Computed values

formula, space group, system, functional, remark, result, experiment
Ag2InGaS4, I-4, -, PET-MAD-S 1.6+D3(BJ) (machine-learned potential), -, elastic constant C44 18.42 GPa; Poisson's ratio (Hill average) 0.390; longitudinal speed of sound in a polycrystal 4.092 km/s; transverse speed of sound in a polycrystal 1.736 km/s; elastic Debye temperature 206.6 K, -
VSn3S8, R-3m, -, PET-OMat-S (machine-learned potential), -, elastic constant C44 24.48 GPa; Poisson's ratio (Hill average) 0.241; longitudinal speed of sound in a polycrystal 4.176 km/s; transverse speed of sound in a polycrystal 2.440 km/s; elastic Debye temperature 281.8 K, -
In2AlAs2Sb, P3m1, -, DFT (PBE), doubtful, elastic constant C44 21.69 GPa; Poisson's ratio (Hill average) 0.344; Vickers hardness (empirical estimate) 2.504 GPa; longitudinal speed of sound in a polycrystal 3.773 km/s; transverse speed of sound in a polycrystal 1.843 km/s; elastic Debye temperature 198.5 K, -
WMo2N3, P-6m2, -, MACE-MPA-0 (machine-learned potential), -, elastic constant C44 205.0 GPa; Poisson's ratio (Hill average) 0.288; longitudinal speed of sound in a polycrystal 7.903 km/s; transverse speed of sound in a polycrystal 4.311 km/s; elastic Debye temperature 665.6 K, -
wurtzite boron antimonide, -, -, PET-OMat-S (machine-learned potential), -, elastic constant C44 71.54 GPa; Poisson's ratio (Hill average) 0.174; Vickers hardness (empirical estimate) 12.51 GPa; longitudinal speed of sound in a polycrystal 5.913 km/s; transverse speed of sound in a polycrystal 3.716 km/s; elastic Debye temperature 461.8 K, -
rock salt niobium monocarbide, Fm-3m, -, PBE+SOC, -, elastic constant C44 167.5 GPa; Poisson's ratio (Hill average) 0.226; longitudinal speed of sound in a polycrystal 8.602 km/s; transverse speed of sound in a polycrystal 5.120 km/s; elastic Debye temperature 752.6 K, "C44 150 GPa (rock salt, single crystal), Poisson's ratio 0.227, Debye temperature 761 K (calorimetric, per gram-atom basis, average or preferred value, low-temperature heat capacity)"
face-centered cubic yttrium, -, -, revTPSS, -, elastic constant C44 34.77 GPa, -
MgMn6Ga6, P6/mmm, -, MACE-MPA-0 (machine-learned potential), -, elastic constant C44 36.95 GPa; Poisson's ratio (Hill average) 0.271; longitudinal speed of sound in a polycrystal 4.560 km/s; transverse speed of sound in a polycrystal 2.557 km/s; elastic Debye temperature 345.0 K, -
AuGa2, Fm-3m, -, DFT (PBEsol), -, elastic constant C44 26.24 GPa; Poisson's ratio (Hill average) 0.399; longitudinal speed of sound in a polycrystal 3.364 km/s; transverse speed of sound in a polycrystal 1.378 km/s; elastic Debye temperature 174.8 K, "Debye temperature 192 K (CaF2 type, calorimetric, from 1.4-4.2 K heat capacity, low-temperature calorimetry)"
CuPt-ordered Ga2PAs, -, on the lattice of Al2PAs, GFN1-xTB (tight binding), -, elastic constant C44 33.59 GPa; Poisson's ratio (Hill average) 0.319; longitudinal speed of sound in a polycrystal 5.481 km/s; transverse speed of sound in a polycrystal 2.826 km/s; elastic Debye temperature 339.1 K, -
Hg4TeSe2S, P-42m, on the lattice of Cd4TeSe2S, Stillinger-Weber (force field), -, elastic constant C44 22.35 GPa; Poisson's ratio (Hill average) 0.346; longitudinal speed of sound in a polycrystal 3.095 km/s; transverse speed of sound in a polycrystal 1.501 km/s; elastic Debye temperature 164.6 K, -
wurtzite InSb, P63mc, -, RPBE+D3, doubtful, elastic constant C44 15.30 GPa; Poisson's ratio (Hill average) 0.302; Vickers hardness (empirical estimate) 2.726 GPa; longitudinal speed of sound in a polycrystal 3.397 km/s; transverse speed of sound in a polycrystal 1.808 km/s; elastic Debye temperature 182.9 K, "InSb (F-43m): Poisson's ratio 0.298 (isotropic average of measured elastic constants), longitudinal speed of sound 3.59 km/s (293 K), transverse speed of sound 1.91 km/s (293 K), Debye temperature 200 K (calorimetric, limit at 0 K); InSb (zincblende, F-43m): Knoop hardness 223 kgf/mm², or 2.19 GPa (300 K)"
SnSiC2, P3m1, -, SevenNet-l3i5 (machine-learned potential), -, elastic constant C44 84.20 GPa, -
Rb2PbSeSO6, R-3m, -, SevenNet-0 (machine-learned potential), -, elastic constant C44 6.54 GPa; Poisson's ratio (Hill average) 0.343; longitudinal speed of sound in a polycrystal 2.930 km/s; transverse speed of sound in a polycrystal 1.434 km/s; elastic Debye temperature 179.1 K, -
Sr2TiMoO6, P4/mmm, -, CHGNet 0.3.0 (machine-learned potential), -, elastic constant C44 43.29 GPa; Poisson's ratio (Hill average) 0.344; longitudinal speed of sound in a polycrystal 6.295 km/s; transverse speed of sound in a polycrystal 3.073 km/s; elastic Debye temperature 437.6 K, -
Ni2AgSn, Fm-3m, -, DFT (PBEsol), -, elastic constant C44 82.91 GPa; Poisson's ratio (Hill average) 0.397, -